Simulation summary

crystal  symmetry  case  method  remark  result  measured
Ge2SiN4  Fd-3m  -  MACE-MPA-0 (machine-learned potential)  -  shear modulus (Hill average) 194.3 GPa; Young's modulus (Hill average) 454.9 GPa; elastic constant C11 403.5 GPa; elastic constant C12 143.4 GPa; elastic constant C44 254.3 GPa; Poisson's ratio (Hill average) 0.171  -
ZrWO₅  Pm, no. 6  (100)-plane biaxial strain: -3%  DFT (PBEsol)  -  longest distance from O to its first shell of neighbours 2.184 Å; strain normal to the (100) plane 1.739 %  -
AlMoCo₆  P-6m2, no. 187  -  DFT (PBE)  -  volume 11.5 Å³ per atom  -
Fe₂Co₃Pt₃  P-4m2, no. 115  (001)-plane biaxial strain: -1.6%  EAM (force field)  -  volume 12.3 Å³ per atom  -
Ni₃Fe  I4/mmm, no. 139  [110] axis strained uniaxially by +0.75%  EAM (force field)  -  volume 10.5 Å³ per atom  unstrained Ni3Fe (Pm-3m): volume = 11.14 Å³/atom (diffraction)
Cd₆SSe₂Te₃  P3m1, no. 156  -  Stillinger-Weber (force field)  -  shear modulus (Hill average) 24.87 GPa; Young's modulus (Hill average) 63.63 GPa; elastic constant C11 82.11 GPa; elastic constant C12 31.32 GPa; elastic constant C13 29.13 GPa; elastic constant C33 88.83 GPa  -
WReO6  P4/mmm  -2.4% biaxial strain in the (001) plane  DFT (PBE)  -  lattice constant a 3.708 Å; lattice constant c 7.631 Å; density 7.375 g/cm³; mean distance to the nearest neighbour 1.861 Å; longest distance from O to its first shell of neighbours 1.936 Å; strain normal to the (001) plane 0.380 %  -
rhombohedral trinickel diselenide  -  -  DFT (PBEsol)  -  lowest optical phonon at the zone centre (negative if imaginary) 158.2 cm⁻¹  -
SiS2-type beryllium chloride  -  (100)-plane biaxial strain: +2%  r2SCAN+D3(BJ)  -  lattice constant b 9.929 Å; lattice constant c 5.307 Å; density 1.972 g/cm³; mean distance to the nearest neighbour 2.034 Å; shortest distance from Be to its first shell of neighbours 2.034 Å; longest distance from Be to its first shell of neighbours 2.034 Å  BeCl2 (Ibam): a = 5.285, b = 9.807, c = 5.227 Å (diffraction, on the paper's own axes); unstrained BeCl2 (orthorhombic, Ibam): density = 1.899 g/cm³ (298 K)
CaSnZr2O6  P4/mmm  -  PW91  -  mean electron effective mass 0.72 electron masses  -
Co₄InTl  P-6m2, no. 187  -  DFT (r2SCAN)  -  net magnetic moment 1.04 μB per atom  -
21R-SiC  R3m  +2% biaxial strain in the (0001) plane  PET-MAD-S 1.6 (machine-learned potential)  -  volume 10.7 Å³ per atom  unstrained SiC (P3m1): volume = 10.35 Å³/atom (diffraction)
Pb₂SnNbO₆  P4/mmm, no. 123  at p = 5 GPa  DFT-LDA  -  change in volume -2.952 %  -
GdInN2  R-3m  +3% biaxial strain in the (0001) plane  WC  -  largest spin moment on one atom 6.900 μB  -
N₂OI  R-3m, no. 166  -  DFT-LDA  -  formation energy 1.36 eV per atom  -
wurtzite GaN  P63mc  +3% biaxial strain in the (11-20) plane, other dimensions held  DFT (PBE)  -  energy relative to the unstrained cell 23.66 meV/atom; mean in-plane stress, positive in tension 11.30 GPa  -
WNbSi₂  Pmc2₁, no. 26  -  DFT (r2SCAN)  -  density of states within about 0.2 eV of the Fermi level 0.597 states/eV per atom  -
PbZrS₃  R3m, no. 160  -  DFT-LDA  -  formation energy -1.21 eV per atom  -
Ag5CuSn2  Pmm2  -  DFT (PBE)  without LO-TO splitting  highest zone-center phonon frequency 152 cm⁻¹  -
ZrSiC2  P63mc  -2.25% uniaxial strain along [0001]  DFT (r2SCAN)  -  volume 13.2 Å³ per atom  -
yttrium bromide  Pm-3m, no. 221  -  PET-OMat-S (machine-learned potential)  -  volume 43.5 Å³ per atom  -
ordered Ta₁.₅Nb₁.₅Pb  R32, no. 155  (0001)-plane biaxial strain: +1.2%  PET-OMAD-S (machine-learned potential)  -  volume 18.8 Å³ per atom  -
CdSn₂O₅  Cmcm, no. 63  -  DFT (PBEsol)  doubtful: the gap is so narrow that the bands may be inverted  mean electron effective mass 0.16 electron masses  -
LuAl₂GaO₆  R3, no. 146  -  DFT (PBEsol)  -  volume 9.9 Å³ per atom  -
HgCd₂SeTe₂  I-4m2, no. 119  -  PBEsol+D3(BJ)  -  formation energy -0.22 eV per atom  -
Cs₃TaNb₂O₉  P4mm, no. 99  -  DFT (PBEsol)  without LO-TO splitting  highest zone-center phonon frequency 905 cm⁻¹  -
CdZnSe2  Cm  -  HSE06@PBE  -  calculated smallest direct gap 1.791 eV  CdZnSe2 (alloy, F-43m): band gap = 2.1 eV (experimental value quoted from Adachi's 2009 compilation)
ordered W₀.₄Mo₀.₆  C2/m, no. 12  -  SevenNet-0 (machine-learned potential)  -  volume 16.1 Å³ per atom  -
RhIrO₄  Cmmm, no. 65  -  DFT (PBE)  -  volume 10.8 Å³ per atom  -
Sb2Te3  -  sheet  hybrid DFT (HSE06)  -  calculated band gap 1.05 eV  -
δ2-molybdenum mononitride  -  [0001] axis strained uniaxially by +0.5%  DFT (PBEsol)  -  lowest optical phonon at the zone centre (negative if imaginary) 118.5 cm⁻¹  -
cubic BaTiO3  Pm-3m  +2% biaxial strain in the (001) plane  GW (G0W0 from PBE)  -  calculated band gap 2.82 eV  unstrained BaTiO3 (Pm-3m): band gap = 3.41 eV (thermal gap from high-temperature equilibrium conductivity (above 600 C), conductivity minimum vs PO2)